{"formula": "hexagonal ordered LaNiGe0.5Si0.5(11-20) slab", "sg": "P-6m2, #187", "case": "film 4.1 angstroms in thickness", "xc": "DFT (PBEsol)", "calculated E_gap [eV]": 0.00}
{"formula": "monoclinic AlGa2AsS3", "sg": "Cm, #8", "xc": "r2SCAN meta-GGA", "bulk modulus K [GPa]": 45}
{"formula": "CaIrO3-type MgGeO3", "case": "substitutional Nb impurity at the Mg site, sublattice concentration 1/6", "xc": "HSE06 hybrid DFT", "remark": "doubtful: the moment doesn't fit the electron count, so bands are partly filled on this k-mesh", "calculated widest band gap in the vicinity of the Fermi level [eV]": 3.214, "calculated energy separation between the highest filled and lowest empty states [eV]": 0.000, "total spin magnetic moment of the cell [μB]": 1.499, "largest atomic spin magnetic moment [μB]": 1.427, "experiment": "undoped MgGeO3 (Pbca): optical gap = 5.68 eV (polycrystal, 295 K, diffuse reflectance)"}
{"formula": "trigonal Ga2VNb3C2", "sg": "P3m1, #156", "xc": "DFT (PBEsol)", "bulk modulus K [GPa]": 190}